Calculated properties

Task: estimate the vdW-DF3-opt2 result for hauerite (MnS2).
Answer: volume 13.8 Å³/atom
In experiments on it, the volume is 18.76 Å³/atom (diffraction).

Q: What does BLYP give for K3GdF6 (#14)?
A: The spin moment of gadolinium is 6.79 Bohr magnetons.

Task: estimate the r2SCAN0 result for C15 HfZn2 (#227).
Answer: length of lattice vector a 7.319 Å
In experiments on it, a = 7.32 Å (diffraction).

Q: What does r2SCANh give for Ag2MoO4 (#227)?
A: The total (electronic + ionic) dielectric constant is 9.8.
In experiments on it, the static permittivity is 8.08 (ceramic, microwave, sintered at 450 C).